Calculations on tetragonal Pb2HfRuO6 (lead hafnium ruthenium oxide) (space group P4/mmm) with PBE (remark: doubtful) yield a spin polarisation in the vicinity of the Fermi level of -46.13 %.

With r2SCAN, we obtain for cubic Ru3HgC (ruthenium mercury carbide) (space group Pm-3m) (remark: doubtful) a spin polarisation in the vicinity of the Fermi level of -8.99 % and a maximum atom-resolved spin moment of 0.757 μB.

Calculations on AlB2-type erbium disilicide (uniaxial strain ∥ [0001]: +2%) with r2SCAN+D4 yield a spin polarisation in the vicinity of the Fermi level of -61.09 % and a maximum atom-resolved spin moment of 2.518 μB.

Calculations on ReMnPt4Ga2 (space group R-3m) with PBEsol yield a spin polarisation in the vicinity of the Fermi level of -8.14 % and a maximum atom-resolved spin moment of 3.622 μB.

With PBEsol, we obtain for a sheet of TaVS2Se2 a spin polarisation in the vicinity of the Fermi level of 7.25 % and a maximum atom-resolved spin moment of 0.848 μB.

Calculations on SrVSb2 (space group I4/mmm) (on the lattice of SrVBi2) with optB88-vdW (remark: doubtful) yield a spin polarisation in the vicinity of the Fermi level of 34.76 %.

Calculations on monoclinic CrMnV2O8 (chromium manganese vanadium oxide) (space group C2/m) (+1% equibiaxial strain in (001), other strain components zero) with LDA yield a spin polarisation in the vicinity of the Fermi level of 40.95 %, a maximum atom-resolved spin moment of 3.387 μB, a strain energy of 1.532 meV/atom and a ⟨σ_∥⟩ (tension positive) of 2.766 GPa.

Calculations on cubic Ba2ZrOsO6 (barium zirconium osmium oxide) (space group Fm-3m) (1.5 GPa) with PBE (remark: doubtful: the average over energy may be far from the value at the Fermi level itself, and can even change the other way) yield a spin polarisation in the vicinity of the Fermi level of -64.02 %.

With PBEsol, we obtain for tetragonal Cs2CuF4 (cesium copper fluoride) (space group I4/mmm) a spin polarisation in the vicinity of the Fermi level of -98.44 % and a maximum atom-resolved spin moment of 0.699 μB.

Calculations on mawbyite (H2PbFe2As2O10) (-2% equibiaxial strain in (100)) with PBE yield a spin polarisation in the vicinity of the Fermi level of -19.84 %, a maximum atom-resolved spin moment of 3.772 μB and a ⟨σ_∥⟩ (tension positive) of -3.196 GPa.

Calculations on a sheet of VS2 (+1.2% biaxial strain in its plane) with PBEsol yield a spin polarisation in the vicinity of the Fermi level of 0.88 %, a strain energy of 2.575 meV/atom and a mean normal membrane stress (tension positive) of 1.312 N/m.

Calculations on trigonal NbTi2O6 (niobium titanium oxide) (space group P-3m1) with PBE yield a spin polarisation in the vicinity of the Fermi level of 93.21 % and a maximum atom-resolved spin moment of 0.264 μB.

With PBE, we obtain for trigonal Ba2SiVS6 (space group P-3m1) (remark: doubtful) a spin polarisation in the vicinity of the Fermi level of 97.52 % and a maximum atom-resolved spin moment of 1.070 μB.

Calculations on Ba2CeMoO6 (space group P4/mmm) with LAK (remark: doubtful) yield a spin polarisation in the vicinity of the Fermi level of 99.56 % and a maximum atom-resolved spin moment of 1.649 μB.

With LDA, we obtain for BaSrRu2O6 (space group P4/mmm) (-1.5% biaxial strain in the (001) plane) (remark: doubtful) a spin polarisation in the vicinity of the Fermi level of 9.70 % and a maximum atom-resolved spin moment of 0.846 μB.

Calculations on tetragonal strontium iron niobate (space group P4/mmm) with PBE+rVV10L (remark: doubtful) yield a spin polarisation in the vicinity of the Fermi level of -39.98 %.

With LDA, we obtain for hexagonal intermetallic MgCo2 (space group P63/mmc) (moments aligned ferromagnetically) a spin polarisation in the vicinity of the Fermi level of -42.69 % and a maximum atom-resolved spin moment of 1.192 μB.

Calculations on cubic perovskite barium ruthenate (uniaxial strain ∥ [111]: +2%) with r2SCAN yield a spin polarisation in the vicinity of the Fermi level of -52.99 %.

With RPBE, we obtain for tetragonal Sr2TiRuO6 (strontium titanium ruthenium oxide) (space group P4/mmm) (remark: doubtful) a spin polarisation in the vicinity of the Fermi level of 14.60 % and a maximum atom-resolved spin moment of 0.240 μB.

With PBEsol, we obtain for a sheet of VPBr (+2% biaxial strain in its plane) (remark: doubtful) a spin polarisation in the vicinity of the Fermi level of -6.28 %.

Calculations on monoclinic intermetallic EuYbMg4Bi4 (space group C2/m) with PBEsol (remark: 4f moments left out) yield a spin polarisation in the vicinity of the Fermi level of 90.15 % and a maximum atom-resolved spin moment of 6.632 μB.

Calculations on rhombohedral Hf2ZrV2S10 (hafnium zirconium vanadium sulfide) (space group R3m) with PBE (remark: doubtful) yield a spin polarisation in the vicinity of the Fermi level of 58.47 %.

Calculations on Co4Ag3Al7 (space group P3m1) (on the lattice of Co4Cu3Al7) with PBE (remark: doubtful) yield a spin polarisation in the vicinity of the Fermi level of -24.82 %.

In experiments on unstrained NiPS3 (C2/m), the ordered moment is 1.05 μB (for Ni, by neutron diffraction). Calculations on monoclinic nickel phosphorus trisulfide (space group C2/m) (uniaxial strain ∥ [010]: +3.6%) with PBE+D3(BJ) (remark: not the ground state) yield a spin polarisation in the vicinity of the Fermi level of -2.42 %, a maximum atom-resolved spin moment of 1.188 μB, a strain energy of 8.701 meV/atom and a uniaxial stress (+ tensile, − compressive) of 4.298 GPa.